First-principles data

Formula & Space group & Case & Functional & Computed electronic band gap [eV] & lab value \\
\hline
Sr2TiSnO6 & P4/mcc & - & PBEsol & 2.7 & - \\
Au6CSi2 & P-62m & at 16 GPa & PBE+D3 & 0.0 & - \\
double perovskite Ca$_3$WO$_6$ & - & - & HSE06@PBE & 5.0 & band gap 3.6 eV (powder, diffuse reflectance) \\
orthorhombic AlB$_5$N$_6$ & Amm2 & at 4 GPa & PBE & 1.9 & - \\